compound	space group	system	theory	remark	result	experiment
Sr5LaN4	C2/m, No. 12	(100) biaxial strain, ε_∥ = +1%, ε_⊥ = 0	r²SCAN	-	mean distance to the nearest neighbour 2.571 Å; shortest distance from Sr to its first shell of neighbours 2.521 Å; longest distance from Sr to its first shell of neighbours 2.801 Å	-
Sn3O4	P21/c	-	HSE12s	-	computed band gap 2.7 eV	Sn3O4 (P21/c): band gap = 2.46 eV (powder, nanostructure, UV-vis diffuse reflectance)
Ag7Ga2	P-3m1, No. 164	ε_[0001] = +1%, uniaxial	PBEsol	-	volume 17 Å³/atom	-
ScAgZn4	P6_3mc, No. 186	-	r2SCAN-L	-	energy of formation -0.2 eV/atom	-
KYIn2Cl6	R3	+4.5% shear strain between [1-100] and [0001]	HSE06	-	computed band gap 4.7 eV	-
Ga3PAsSb	P3m1	-	r²SCAN	doubtful: the gap is so narrow that the bands may be crossed or inverted	computed smallest direct gap 0.054 eV	-
C6H13ClN2	Cmc2_1, No. 36	at 2 GPa	MACE-MPA-0+D3(BJ) (machine-learned potential)	doubtful: it relaxed to a cell whose proportions differ from the given one's by over 8%	lowest optical phonon at the zone centre (negative if imaginary) -134.3 cm⁻¹	-
Mg3CdZn2Se6	Cm, No. 8	lattice fixed to that of Mg3CdZn2S6	PBEsol	-	hole mass (harmonic mean over directions) 0.478 m_e	-
β-diindium triselenide	R-3m, No. 166	-	rev-vdW-DF2	-	density of states within about 0.2 eV of the Fermi level 0.142 states/eV per atom	-
Sc3Ag3VTe8	R-3m, No. 166	at 3 GPa	HSE06	-	density of states within about 0.4 eV of the Fermi level 0.173 states/eV per atom; spin polarisation near the Fermi level 11.39 %; largest spin moment on one atom 2.000 μB	-
WZ aluminium arsenide	-	-	rVV10	-	mean electron mass 0.10 m_e	AlAs (zincblende, F-43m): electron mass = 0.35 m_e (300 K)
MgZn3SeTe3	Amm2, No. 38	-	PET-OMat-S (machine-learned potential)	-	bulk modulus 42 GPa	-
ZrTaNb	P3m1, No. 156	(0001) in-plane biaxial strain of -1.2%	r²SCAN	-	volume 19 Å³/atom	-
Cs2InSb	P2_1/m, No. 11	ε_[010] = +1%, uniaxial	HSE06	-	computed band gap 0.8 eV	-
SbSc3Se6	P2_1/m, No. 11	-	r2SCAN+D3(BJ)	-	density 5.134 g/cm³; mean distance to the nearest neighbour 2.678 Å; lattice constant a 11.30 Å; lattice constant b 3.927 Å; lattice constant c 11.32 Å; β of the conventional cell 109.8 °	-
CaCu2S2	P-3m1, No. 164	-	RPA@r2SCAN	-	energy of formation -1.2 eV/atom	-